Computed values

compound, symmetry, case, experiment, functional, volume [Å³/atom]
rocksalt yttrium bismuthide, Fm-3m, -, -, PBEsol, 30.3
CdHgO2, P4/mmm, +1.5% biaxial strain in the (001) plane, unstrained CdHgO2 (C2/m): volume = 15.04 Å³/atom (diffraction), PET-OMat-S (machine-learned potential), 14.5